Simulation summary

* SmMg₃Tl₂ (space group C2/m, monoclinic): DFT (r2SCAN) volume per atom 24.4 Å³ per atom
* Hf5Sn2Te2S10 (space group C2/m): r2SCAN+rVV10 volume per atom 24.8 Å³ per atom
* LiOH·3H₂O (space group P2₁/m, monoclinic): r2SCAN+D4 volume per atom 6.6 Å³ per atom
* NaSbF₆ (space group Fm3̄m, cubic): DFT (PBE) volume per atom 19.3 Å³ per atom; vs measured: volume 17.13 Å³/atom (diffraction)